First-principles data

| formula | symmetry | case | functional | result | lab value |
|---|---|---|---|---|---|
| FeMnRb3Se4 | Cmm2 | - | r²SCAN | net magnetic moment μ 0.00 μB/atom | - |
| W2Fe2Sr2O11 | R32 | - | r2SCAN+U | calculated Eg 2.71 eV | - |
| Sc2CoGa8 | P4/mmm | - | r²SCAN | net magnetic moment μ 0.00 μB/atom | - |
| KRbCsSb | F-43m | - | HSE06 | calculated Eg^dir 1.72 eV | - |
| Bi2Ca7S10 | R-3m | - | r2SCAN+rVV10 | density 3.75 g cm⁻³; formation energy ΔEcp relative to the most competing phases 14 meV per atom; cohesive energy of the solid 4.64 eV/atom | - |
| SnTiO4 | P2/c | - | r²SCAN | ΔEf -2.58 eV/atom | - |
| BiCs2BS4 | C2/m | - | r²SCAN | average volume per atom 30.1 A^3/atom | - |
| TaTi2ZrB6 | Amm2 | - | r²SCAN | net magnetic moment μ 0.00 μB/atom | - |
| rock salt MnO | - | start: HSE06 | G0W0@HSE06 | HSE06+G0W0 band gap 3.64 eV; smallest direct QP gap between same-spin bands from one-shot GW on HSE06 4.22 eV; exchange splitting of the conduction band minimum from G0W0 on top of HSE06 0.00 eV; splitting between majority- and minority-spin valence band edges in HSE06-based G0W0 0.00 eV | band gap 3.6 eV |
| WLaBaRbO6 | R3 | - | r²SCAN | density 6.68 g cm⁻³; formation energy ΔEcp relative to the most competing phases 31 meV per atom; cohesive energy of the solid 6.07 eV/atom | - |
| Ti4As3 | I-43d | - | r²SCAN | average volume per atom 16.1 A^3/atom | - |
| Li2PbOs2O7 | I4/mmm | - | r2SCAN linear response, mean field | mean-field T_N from linear-response exchange constants 984 K | - |
| ScPd2LiTe2 | P-4m2 | - | r²SCAN | density 6.80 g cm⁻³; cohesive energy of the solid 4.05 eV/atom | - |
| TiScLa2O6 | P2_1/c | - | r²SCAN | average volume per atom 12.9 A^3/atom | - |
| InNaSe2 | R-3m | - | PBE | average volume per atom 24.9 A^3/atom | volume 23.79 Å³/atom (diffraction) |
| C3N3Cl7 | Cm | - | PBE+D3 | average volume per atom 21.0 A^3/atom | - |